Crystal & Space group & Theory & Result & experiment \\
\hline
NaLiO & Pnma & r²SCAN & volume 10 Å³/atom & - \\
NaHg & Cmcm & GGA-PBE & volume 27 Å³/atom & volume = 25.26 Å³/atom (diffraction) \\
MnSnO$_4$ & #109 & derived from a Pourbaix diagram (r2SCAN+rVV10, with tabulated energies of ions and oxides) & largest driving force per Mn atom to decompose in water at pH 0 from 1.23 to 1.8 V 1.08 eV & - \\
La$_2$ReO$_6$ & #14 & a test of r2SCAN's magnetic order (no splitting calculated) & mean altermagnetic splitting in HSE06 0.000 eV & - \\